compound; space group; system; method; remark; result; expt.
La2PbI2; R-3m, no. 166; +1% biaxial strain in the (001) plane, other dimensions held; HSE06+D3; -; "lowest photon energy hν with α ≥ 10 μm⁻¹ 1.131 eV; R(589 nm) 24.19 %; real refractive index (589 nm) 2.416; extinction coefficient k at 589 nm 1.038; real refractive index (193 nm) 1.633; extinction coefficient k at 193 nm 1.881"; -
Ca3SiO; Pnma, no. 62; -; evGW0@r2SCAN; -; computed minimum vertical band gap 0.946 eV; band gap = 0.87 eV (powder, diffuse reflectance)
Fe2Pt7; P-31m, no. 162; -; EAM (force field); -; bulk elastic modulus 268 GPa; -
In3Al3Se2Te4; Cm, no. 8; -1% biaxial strain in the (001) plane; r2SCAN+D3(BJ); -; cell volume per atom 31.5 Å^3/atom; -
BiGaO3; P4mm, no. 99; -; HSE06+D3; -; computed band gap Eg 2.97 eV; -
Mn3FeHg2Al2; Fmmm; on the lattice of Mn3FeZn2Al2; HSE06; -; "D(E) averaged from about 0.2 eV below to about 0.2 eV above EF 0.274 states/eV per atom; spin polarization P close to the Fermi level -9.10 %; maximum local spin moment 4.126 μB"; -
Hf4Fe4Cu2Rh2AlIn3; Fmm2, no. 42; +1% biaxial strain in the (001) plane, other dimensions held; r2SCAN; doubtful; net magnetic moment μ 0.20 μB/atom; -
NiO2; I41/amd; -; r2SCAN+rVV10; -; "D(E) averaged from about 0.2 eV below to about 0.2 eV above EF 0.532 states/eV per atom; energy difference ΔE with respect to the P-3m1 phase 242.2 meV/atom"; -
Y5Sn3N8; R-3m, no. 166; -; PBEsol; -; "C33 258.6 GPa; C44 66.45 GPa; Poisson's ratio νH in the Hill approximation 0.280; longitudinal wave velocity of the polycrystalline aggregate 5.993 km s⁻¹; speed of sound (shear waves, polycrystal) 3.312 km s⁻¹; θD from the mean sound velocity 452.6 K"; -
Ni2CrAl3O8; R-3m, no. 166; -; HSE06; -; computed band gap Eg 3.64 eV; -
Re2CrMn3; R-3m, no. 166; -; HSE06; -; bulk elastic modulus 369 GPa; -
NbIr3; P6_3/mmc, no. 194; -; PET-OMAD-S (machine-learned potential); -; cell volume per atom 14.6 Å^3/atom; NbIr3 (Pm-3m): volume = 14.72 Å³/atom (diffraction)
zinc-blende CdSe; F-43m; -; SCAN+rVV10; -; ΔEf -0.67 eV per atom; CdSe (P63mc): formation enthalpy = -144.4 kJ/mol (298 K, third-law analysis of optical vapour pressures and published emf data)
IrCoGe2Si2; R-3m, no. 166; -; r2SCAN; -; ΔEf -0.25 eV per atom; -
MgC2; P4_2/mnm, no. 136; -; HSE06; -; computed band gap Eg 3.72 eV; -
Ti4GaS8; F-43m, no. 216; -; PET-OMat-S (machine-learned potential); -; "longitudinal wave velocity of the polycrystalline aggregate 5.375 km s⁻¹; speed of sound (shear waves, polycrystal) 2.919 km s⁻¹; θD from the mean sound velocity 361.2 K"; -
Rb2HgF6; Fm-3m, no. 225; +1.6% uniaxial strain along [001]; PET-OMat-S (machine-learned potential); -; "energy relative to the unstrained structure 0.232 meV/atom; σ_uniaxial (tensile > 0) 0.236 GPa"; -
AlSe; Pnnm, no. 58; -; HSE06; -; "lowest photon energy hν with α ≥ 10 μm⁻¹ 3.133 eV; R(589 nm) 22.90 %; real refractive index (589 nm) 2.835; extinction coefficient k at 589 nm 0.000; real refractive index (193 nm) 2.116; extinction coefficient k at 193 nm 2.452"; -
Ru5Ni3; Im-3m; -; HSE06; doubtful: it includes the strain energy of another functional's geometry; ΔEf 0.44 eV per atom; -
Cs2AuP; Cmcm, no. 63; -; HSE06; -; "computed minimum vertical band gap 1.454 eV; modulus of rigidity (Hill average) 4.87 GPa; modulus of elasticity (Hill average) 13.34 GPa; Poisson's ratio νH in the Hill approximation 0.371; longitudinal wave velocity of the polycrystalline aggregate 2.030 km s⁻¹; speed of sound (shear waves, polycrystal) 0.920 km s⁻¹"; -
Co3CuNi4; Cm; -1.5% biaxial strain in the (001) plane; r2SCAN; -; cell volume per atom 10.5 Å^3/atom; -
C14H14Cl2N2OZn; P-1, no. 2; -; r2SCAN; doubtful; directional harmonic mean hole mass ⟨1/mh*⟩⁻¹ 1.995 m0; -
PdPtB; Cm, no. 8; -; HSE06; doubtful: it includes the strain energy of another functional's geometry; ΔEf -0.40 eV per atom; -
SmMn2Sn2; I4/mmm, no. 139; -; r2SCAN; -; "D(E) averaged from about 0.2 eV below to about 0.2 eV above EF 1.102 states/eV per atom; spin polarization P close to the Fermi level 68.61 %; maximum local spin moment 5.429 μB"; -